DFT results

When Ti3AlN [Pm-3m] is calculated with DFT-PBE, the lattice parameter a is 4.128 Å, the ρ is 4.358 g cm⁻³, the mean distance to the closest neighbouring atom is 2.235 Å, the shortest center-to-vertex distance in the Al coordination polyhedron is 2.919 Å and the longest Al–X distance (X = first-shell neighbor) is 2.919 Å. In experiments on Ti3AlN (Pm-3m), a = 4.112 Å (powder). When NbRuB [P-62m] (+3% uniaxial strain along [11-20]) is calculated with DFT-PBE, the lattice parameter a is 6.339 Å, the c-axis length is 3.178 Å, the ρ is 9.082 g cm⁻³, the mean distance to the closest neighbouring atom is 2.357 Å, the shortest center-to-vertex distance in the Ru coordination polyhedron is 2.217 Å and the longest Ru–X distance (X = first-shell neighbor) is 2.818 Å. When Ni2Pd3PtSi3 [Amm2, #38] is calculated with DFT-PBEsol, the lattice parameter a is 3.521 Å, the b-axis lattice constant is 10.57 Å, the c-axis length is 6.276 Å, the ρ is 10.18 g cm⁻³, the mean distance to the closest neighbouring atom is 2.357 Å and the shortest center-to-vertex distance in the Ni coordination polyhedron is 2.302 Å. We ran DFT-PBE on face-centered cubic cobalt and found that its lattice parameter a is 3.528 Å, its ρ is 8.911 g cm⁻³, its mean distance to the closest neighbouring atom is 2.495 Å, its shortest center-to-vertex distance in the Co coordination polyhedron is 2.495 Å and its longest Co–X distance (X = first-shell neighbor) is 2.495 Å. In experiments on it, a = 3.55 Å (β, fcc) and the density is 8.8 g/cm³ (fcc, 298 K).